DFT results

TiGe2O6 (Pnnm, orthorhombic)
functional: r2SCAN+U
volume: 9.7 Å3/atom

LaSbTe3 (P21/m)
functional: r2SCAN+rVV10
volume: 35.9 Å3/atom

BaPt2O5 (C2/m, monoclinic)
functional: r2SCAN
volume: 14.0 Å3/atom

BiMg3O5 (P-1, triclinic)
functional: r2SCAN+rVV10
volume: 11.2 Å3/atom

CuMgGe3N5 (P21)
functional: r2SCAN
volume: 11.4 Å3/atom

Sc4MoN4 (I4/m, tetragonal)
functional: r2SCAN
volume: 12.2 Å3/atom

ZrNbMn3Zn (P-3m1, trigonal)
functional: r2SCAN
volume: 15.8 Å3/atom

Ni2SbTe (P-6m2)
functional: r2SCAN
volume: 17.7 Å3/atom

TeO3 (Pm-3m), no spin
functional: r2SCAN
volume: 13.3 Å3/atom
measured: TeO3 (R-3c): volume 11.35 Å³/atom (diffraction)

ScGa3O6 (P21/m)
functional: r2SCAN
volume: 11.1 Å3/atom

CoBTe3 (C2/m, monoclinic)
functional: r2SCAN+rVV10
volume: 20.9 Å3/atom

Bi2O3 (I-43d)
functional: r2SCAN
volume: 21.9 Å3/atom
measured: Bi2O3 (P-421c): volume 16.88 Å³/atom (diffraction)